Simulation summary

[r2SCAN+D4] Sb2Te3 in C2/m: atomic volume = 34 Å3/atom; vs lab value: Sb2Te3 (R-3m): volume = 31.97 Å³/atom (302 K, diffraction)
[HSE] Al2V4O13 in C2/m: magnetization M = 0.0 μB per atom